Simulation summary

Cs2NbCl4I2 (I4/mmm) / PBEsol / volume: 34 Å³/atom
Mn4NiCu5 (P3m1) / PBEsol (remark: not the ground state; doubtful) / volume: 11 Å³/atom
C28H18N2O2 (P21/c, monoclinic), at a pressure of 6 GPa / optPBE-vdW / volume: 8 Å³/atom [experiment: C28H18N2O2 (P21/c) at ambient pressure: volume = 9.75 Å³/atom (296 K, diffraction)]
Ag3RuF7 (silver ruthenium fluoride) (Cm, monoclinic) / PBEsol / volume: 14 Å³/atom